Computed values

With r²SCAN, we obtain for the LaNi2Si (11-20) surface in R-3m, no. 166 (slab thickness = 6.0 Å) an E_vac − E_F of 3.6 eV.
With RPBE, we obtain for a neutral vacancy on the O sublattice (V(O)) in ilmenite-type MnNiO3 (40-atom supercell) a theoretical width of the largest electronic gap close to E_F of 0.318 eV and a theoretical occupied-unoccupied gap of 0.000 eV. In the lab, MnNiO3 (rhombohedral, R-3) shows a band gap of 2.2 eV (nanostructure, UV-visible absorption).
Calculations on the (100) surface of CeFeCoP2 in I-4m2 (7.5 Å film) with GGA-PBEsol (remark: doubtful) yield an E_vac − E_F of 4.1 eV.
Calculations on MnNiF4 in Cmmm, no. 65 with GGA-PBEsol yield a largest single-site spin moment (m_max) of 3.999 Bohr magnetons.
Calculations on a neutral Ge vacancy (site 1 of 2) in SnGeSiN4 in Pm (28-atom cell, from the pure elements) with LDA (remark: doubtful: it includes the strain energy of another functional's geometry) yield an E_form of 9.3 eV.
With optB88-vdW, we obtain for Ga replacing Si (Ga(Si)) (site 1 of 2) in PtPdSi2 in Pmn2_1, no. 31 (1 in every 16 substituted) a density of states within about 0.4 eV of the Fermi energy of 0.247 states/eV per atom.
With MACE-MPA-0+D3(BJ) (machine-learned potential), we obtain for Cl replacing S (Cl(S)) (site 2 of 2) in 4H-tin(IV) sulfide (1 in every 16 substituted) a ΔE_sub of -0.4 eV.
With GGA-PBEsol, we obtain for N replacing O (N(O)) (3-fold site) in Pt2GeCO2 in Pc, no. 7 (1 in every 8 substituted) (remark: doubtful) a mean dopant–nearest-neighbour distance of 1.873 angstrom.